DFT results

K2CoF2Br2 (C2/m), +2% biaxial strain in the (001) plane | DFT-HSE06 | magnetization M 0.43 Bohr magnetons per atom
AgNi2AlO4 (#121), on the lattice of AgZn2AlO4 | rVV10 | magnetization M 0.50 Bohr magnetons per atom
NbWMoO9 (P3m1) | DFT-PBEsol | magnetization M 0.01 Bohr magnetons per atom
NiAs-type chromium(II) telluride | LDA (VWN) | magnetization M 1.93 Bohr magnetons per atom; vs measured: saturation moment per atom = 1.25 μB (0 K)
VPd3Au2 (Cmmm) | DFT-PBEsol (remark: not the ground state) | magnetization M 0.21 Bohr magnetons per atom
oxygen (#136) | DFT (LDA) | magnetization M 1.00 Bohr magnetons per atom
CuPtF6 (R-3), +2% uniaxial strain along [0001] | DFT-r2SCAN | magnetization M 0.12 Bohr magnetons per atom
TiMoCo6 (#123), on the lattice of TiMoRu6 | PBEsol+SOC (remark: doubtful) | magnetization M 0.46 Bohr magnetons per atom
Fe2Al3 (#164) | SCAN | magnetization M 0.00 Bohr magnetons per atom
sodium nickel dioxide (#14), +1.5% shear strain between [100] and [010] | HSE12s | magnetization M 0.25 Bohr magnetons per atom
Ag2MnPbTe4 (#121) | DFT (LDA) | magnetization M 0.48 Bohr magnetons per atom
Gd3ScO (#221), +1.2% biaxial strain in the (001) plane | HISS (remark: not the ground state) | magnetization M 4.97 Bohr magnetons per atom
Ba2CrNbS6 (#225) | rev-vdW-DF2 (remark: not the ground state) | magnetization M 0.30 Bohr magnetons per atom
manganese diantimonide (#58) | DFT-PBEsol | magnetization M 0.34 Bohr magnetons per atom
Na2MnSnS4 (#82), +2% biaxial strain in the (001) plane | DFT-PBEsol (remark: doubtful: it relaxed to a cell whose proportions differ from the given one's by over 8%) | magnetization M 0.00 Bohr magnetons per atom
ScCo2Ag (#123) | DFT-r2SCAN | magnetization M 0.50 Bohr magnetons per atom
Cu3Co (#166) | optB86b-vdW | magnetization M 0.33 Bohr magnetons per atom
Co2NiIn2 (R3m), on the lattice of Co2NiAl2 | AM05 | magnetization M 0.36 Bohr magnetons per atom
PbMnF6 (#166) | RS-DDH | magnetization M 0.38 Bohr magnetons per atom
LiPd2Ni9 (#164) | DFT-PBEsol | magnetization M 0.49 Bohr magnetons per atom
Heusler FeCo2Ge (Fm-3m) | DFT (LDA) | magnetization M 1.20 Bohr magnetons per atom; vs measured: saturation moment per atom = 1.525 μB (polycrystal, magnetometry)
NbIrCo4 (#216) | DFT (LDA) | magnetization M 0.89 Bohr magnetons per atom
Cs3CuF6 (#2), at 6 GPa | PBEsol+SOC | magnetization M 0.20 Bohr magnetons per atom
NbCoNiAl (F-43m), -1% uniaxial strain along [111] | PBEsol+SOC | magnetization M 0.20 Bohr magnetons per atom
Heusler Co2MnGa, +4.5% uniaxial strain along [111] | WC | magnetization M 1.03 Bohr magnetons per atom; vs measured: unstrained Co2MnGa (L21, Fm-3m): saturation moment per atom = 1.01 μB (spontaneous magnetisation at 4.2 or 5 K)
ZrTiZn4 (F-43m) | DFT-HSE06 | magnetization M 0.45 Bohr magnetons per atom
Ca2MnO3 (#71), on the lattice of Ca2CuO3 | r2SCAN+rVV10 | magnetization M 0.58 Bohr magnetons per atom
Pt8NiPd (#83), -0.8% biaxial strain in the (001) plane | DFT-HSE06 | magnetization M 0.55 Bohr magnetons per atom
WVS3Se (P3m1) | DFT-PBEsol | magnetization M 0.12 Bohr magnetons per atom
Fe3Cu4Ga (P4/mmm), on the lattice of Fe3Co4Ga | optB88-vdW | magnetization M 0.92 Bohr magnetons per atom
Ti3Mn2Fe (P4/mmm) | DFT-r2SCAN (remark: doubtful) | magnetization M 0.35 Bohr magnetons per atom
HfTi2Cu3 (#164) | r2SCAN+D3(BJ) | magnetization M 0.47 Bohr magnetons per atom